Computed values

## δ-GaSe (P63mc)
HSE06 results
calculated band-gap energy: 1.86 eV
measured: GaSe (P63mc): band gap 2.3 eV (film, 3 layers, 77 K, scanning tunnelling spectroscopy)